{"formula": "ZnGaAlAs2S", "sg": "Pmn21", "case": "light: 638, lifetime: 1, gap: HSE06, bands: semilocal", "xc": "HSE06, with r²SCAN's spin-orbit correction", "theoretical band gap in the cell [eV]": 1.89}
{"formula": "LiBaSr2Sc2GaAs2O5", "sg": "I-4m2", "case": "light: sun, lifetime: 1, gap: G0W0, bands: semilocal", "xc": "G₀W₀@r²SCAN, with r²SCAN's spin-orbit correction", "theoretical band gap in the cell [eV]": 2.05}
{"formula": "MgCdGe2As2P2", "sg": "C2", "case": "light: sun, lifetime: 1, gap: HSE06, bands: semilocal", "xc": "HSE06, with r²SCAN's spin-orbit correction", "theoretical band gap in the cell [eV]": 1.65}
{"formula": "LiInSe2", "sg": "R-3m", "experimental value": "LiInSe2 (Pna21): band gap 2.83 eV (298 K)", "xc": "HSE06, with r²SCAN's spin-orbit correction", "theoretical band gap in the cell [eV]": 1.58}
{"formula": "ZnInPTe", "sg": "Pmn21", "case": "light: sun, lifetime: 1, gap: HSE06, bands: semilocal", "xc": "HSE06, with r²SCAN's spin-orbit correction", "theoretical band gap in the cell [eV]": 1.51}
{"formula": "wurtzite ZnSe", "sg": "P63mc", "case": "light: 520, lifetime: 1, gap: G0W0, bands: semilocal", "experimental value": "band gap 2.8 eV (wurtzite, 0 K, direct)", "xc": "G₀W₀@r²SCAN, with r²SCAN's spin-orbit correction", "theoretical band gap in the cell [eV]": 2.57}
{"formula": "Ca2AsI", "sg": "R-3m", "case": "light: 450, lifetime: 1, gap: G0W0, bands: semilocal", "xc": "G₀W₀@r²SCAN, with r²SCAN's spin-orbit correction", "theoretical band gap in the cell [eV]": 2.98}
{"formula": "ThTe2I2", "sg": "C2/m", "case": "light: 520, lifetime: 1, gap: HSE06, bands: semilocal", "xc": "HSE06, with r²SCAN's spin-orbit correction", "theoretical band gap in the cell [eV]": 1.34}
{"formula": "Bi2Mg10Te7", "sg": "C2", "case": "light: 520, lifetime: 1, gap: HSE06, bands: semilocal", "xc": "HSE06, with r²SCAN's spin-orbit correction", "theoretical band gap in the cell [eV]": 1.91}
{"formula": "BiAl3Te3", "sg": "C2221", "case": "light: 520, lifetime: 1, gap: HSE06, bands: semilocal", "xc": "HSE06, with r²SCAN's spin-orbit correction", "theoretical band gap in the cell [eV]": 1.50}
{"formula": "Na3LaBi2Se6", "sg": "C2/m", "case": "light: 520, lifetime: 1, gap: HSE06, bands: semilocal", "xc": "HSE06, with r²SCAN's spin-orbit correction", "theoretical band gap in the cell [eV]": 1.93}
{"formula": "Li2InAlTe4", "sg": "I-4", "case": "light: 450, lifetime: 1, gap: G0W0, bands: semilocal", "xc": "G₀W₀@r²SCAN, with r²SCAN's spin-orbit correction", "theoretical band gap in the cell [eV]": 2.91}
{"formula": "orthorhombic Cu2CdGeS4", "case": "light: lamp, lifetime: 1, gap: HSE06, bands: semilocal", "experimental value": "band gap 2.05 eV (orthorhombic wurtzite-like, quoted from earlier experiment)", "xc": "HSE06, with r²SCAN's spin-orbit correction", "theoretical band gap in the cell [eV]": 1.67}
{"formula": "CdAl2SnAs4", "sg": "Pmn21", "xc": "HSE06, with r²SCAN's spin-orbit correction", "theoretical band gap in the cell [eV]": 1.42}
{"formula": "MgHgZn2Te4", "sg": "I-42m", "case": "light: sun, lifetime: 1, gap: HSE06, bands: semilocal", "xc": "HSE06, with r²SCAN's spin-orbit correction", "theoretical band gap in the cell [eV]": 1.62}
{"formula": "chalcopyrite ZnGeP2", "case": "light: 520, lifetime: 1, gap: HSE06, bands: semilocal", "experimental value": "band gap 2.0 eV (single crystal, absorption edge and electroreflectance)", "xc": "HSE06, with r²SCAN's spin-orbit correction", "theoretical band gap in the cell [eV]": 1.86}